Compound & Symmetry & Case & Functional & Remark & Result & measured \\
\hline
C$_{6}$Ta$_{5}$Zr & P2/m, #10 & - & r2SCAN meta-GGA & - & density of states within about 0.4 eV of the Fermi energy 0.288 states/eV per atom & - \\
LaPSY & R3m, #160 & (11-20) surface plane, film thickness 6.1 Å & HSEsol+SOC & doubtful: it includes the strain energy of another functional's geometry & surface energy 1.4 J/m² & - \\
PdPt$_{2}$Zn$_{4}$ & I4/mmm, #139 & Li replacing Zn ($\mathrm{Li_{Zn}}$), 1 out of 16 & r2SCAN meta-GGA & - & ΔE$_{sub}$ -0.3 eV & - \\
MgZrAu6 & C2/m & neutral Au-on-Zr antisite, 32-atom cell, from the pure elements & r2SCAN meta-GGA & - & E$_{form}$ 2.2 eV & - \\
Co$_{3}$FeN & R-3m, #166 & - & MACE-MPA-0 (machine-learned potential) & - & cell volume per atom 10 Å³ per atom & - \\
Cu$_{2}$HgSSe$_{3}$Sn & Cm, #8 & - & MACE-MPA-0 (machine-learned potential) & - & bulk modulus B$_{0}$ 52 GPa & - \\
CoMg & Fd-3m, #227 & - & r2SCAN+rVV10 & - & density of states within about 0.4 eV of the Fermi energy 0.808 states/eV per atom; spin polarization near the Fermi level -56.74 %; maximum spin magnetic moment on a single atom 1.982 Bohr magnetons & - \\
ScIn2AlN4 & P2/m & As substituting for N (next to 2 Al, 3 In and 1 Sc), 1 in 16 & optB88-vdW & doubtful: it includes the strain energy of another functional's geometry & ΔE$_{sub}$ 3.0 eV & - \\
BaPd$_{2}$Sr$_{2}$ & Cmc2$_{1}$, #36 & - & SevenNet-0 (machine-learned potential) & - & cell volume per atom 35 Å³ per atom & - \\
CaRhSb$_{2}$ & P4/nmm, #129 & (100) surface plane, film thickness 4.3 Å & r2SCAN meta-GGA & - & average nearest-neighbour interatomic distance 2.738 Å; slab thickness between the outermost nuclei 3.474 Å; smallest interatomic separation 2.537 Å & - \\
Bi$_{2}$Mg$_{2}$NaRb & P4mm, #99 & Be replacing Mg ($\mathrm{Be_{Mg}}$), 1 out of 8 & HSE06 hybrid DFT & doubtful: it includes the strain energy of another functional's geometry & ΔE$_{sub}$ 1.7 eV & - \\
antiferrodistortive O$_{3}$SrTi & - & S replacing O ($\mathrm{S_{O}}$) (6-fold site), 1 out of 24 & r2SCAN+D3(BJ) & - & calculated widest DOS gap near the Fermi level E$_{F}$ 1.968 eV; calculated E$_{gap}$ (HOMO-LUMO) 1.968 eV & O3SrTi (perovskite, I4/mcm): band gap = 3.25 eV (single crystal, 8 K, time-gated photoluminescence) \\
AsCuLiNa & Ama2, #40 & - & PET-MAD-S 1.6 (machine-learned potential) & - & polycrystalline shear modulus in the Voigt-Reuss-Hill approximation 17.28 GPa; E$_{Hill}$ 44.71 GPa; maximum zone-centre vibrational frequency of the computational cell 304.3 1/cm; alloy formation enthalpy from the Cmcm parent compounds Na$_{2}$CuAs and Li$_{2}$CuAs 33.97 meV atom⁻¹; ν$_{H}$ 0.294; longitudinal sound speed in the polycrystalline material 3.943 km s⁻¹ & - \\
AlCo$_{2}$NiPt$_{2}$ & C2/m, #12 & (010) surface plane, film thickness 5.5 Å & r2SCAN meta-GGA & - & work function Φ 4.8 eV & - \\
PtSn4-type IrSn$_{4}$ & - & (010) surface plane, film thickness 17.2 Å & DFT (PBEsol) & - & surface energy 0.7 J/m² & - \\
S$_{7}$SeSn$_{3}$Zr & P1, #1 & neutral native Se interstitial ($\mathrm{Se_{i}}$), 24-site supercell, all Δμ = 0 relative to the elemental phases & r2SCAN+D3(BJ) & doubtful: it includes the strain energy of another functional's geometry & E$_{form}$ 1.0 eV & - \\